compound	symmetry	case	method	remark	result	experimental value
C14H12N2S4	P-1	at 2 GPa	GW (G₀W₀@HSE06)	-	theoretical minimum direct band gap 2.582 eV	-
Cd1 Pb4 S2 Te3	Cm	at 4 GPa	PBEsol	doubtful: the gap is so narrow that the bands may be crossed or inverted	theoretical minimum direct band gap 0.448 eV	-
tialite (Al2TiO5)	-	biaxial ε∥ = -1.2%, (001) plane	revTPSS	-	theoretical minimum direct band gap 3.466 eV	-
C4H5N3O2	P1	at 6 GPa	HSE06+D3	-	theoretical minimum direct band gap 2.961 eV; mh* (harmonic average over directions) 1.357 m₀	-
CF4 phase II	-	at 8 GPa	r2SCAN+rVV10	-	theoretical minimum direct band gap 11.27 eV	-
LiAlSe2	I-42d	-	LDA	-	theoretical minimum direct band gap 2.868 eV	LiAlSe2 (Pna21): band gap 3.6 eV (powder, optical band gap)
Sr2ZrPtO6	I4/m	-	N12	-	theoretical minimum direct band gap 1.720 eV	-
Hf1 Se2 Te2 Zr1	P2/m	-	HISS	-	theoretical minimum direct band gap 0.536 eV	-
Nb1 O4 Rb3	I-42m	(100) plane strained biaxially by +4.5%, remaining dimensions unchanged	DD-r2SCANH	-	theoretical minimum direct band gap 6.597 eV	-
Se3 Zr1	P21/m	(001) plane strained biaxially by +3%, remaining dimensions unchanged	GFN1-xTB (tight binding)	-	theoretical minimum direct band gap 0.732 eV	-
Mg6 Se1 Te5	C2/m	-	WC	-	theoretical minimum direct band gap 0.549 eV	-
C4H9N5	C2/c	biaxial ε∥ = -0.5%, (001) plane	r2SCAN+D3(BJ)	-	theoretical minimum direct band gap 5.630 eV	-
Ag1 Al1 Se2	I4/mcm	at the lattice parameters of NaAlSe2	HSE06	doubtful	theoretical minimum direct band gap 1.402 eV	unstrained Ag1 Al1 Se2 (I-42d): band gap 2.55 eV
C8H8I4	P21/c	uniaxial strain ε = +2% along [010]	DSH	-	theoretical minimum direct band gap 4.653 eV	-
F2 La2 O1 Se1	R-3m	-	r²SCAN	-	theoretical minimum direct band gap 3.232 eV	-
Al1 Se1	I4/mmm	-	r²SCAN	-	theoretical minimum direct band gap 1.740 eV	-